Simulation summary

Within r²SCAN+D3(BJ), an isolated sheet of ordered SnTe₁.₅Se₀.₅ is found to have a theoretical band gap of 0.00 eV. Experiment gives InGaO3 (β-Ga2O3 type, C2/m) a band gap of 3.3 eV (approximate). InGaO₃ (space group R32) was studied in DFT-LDA, where its theoretical band gap equals 1.83 eV. Within rSCAN, the (11-20) surface of Al2NP (space group R3m) (8.6 Å film) is found to have a theoretical band gap of 0.99 eV. NaAgClBr (space group R3m) was studied in DFT (PBE), where its theoretical band gap equals 2.27 eV. The (100) surface of HfZrO4 (space group Pmmn) (3.6 Å film) was studied in HSE06@PBE, where its theoretical band gap equals 5.50 eV. NaY₂CuS₄ (space group Cmcm) was studied in PBE0+D3(BJ), where its theoretical band gap equals 2.55 eV. Measurements on Lu2S3 (R-3c) find a band gap of 3.18 eV (corundum). lutetium sesquisulfide (space group R3̄c) was studied in DFT-LDA, where its theoretical band gap equals 2.25 eV. Experiment gives bulk SiP2 (Pbam) an optical gap of 1.89 eV (300 K, optical absorption). An isolated sheet of silicon diphosphide (space group Pbam) (3 layers) was studied in PBE+D3(BJ), where its theoretical band gap equals 0.84 eV.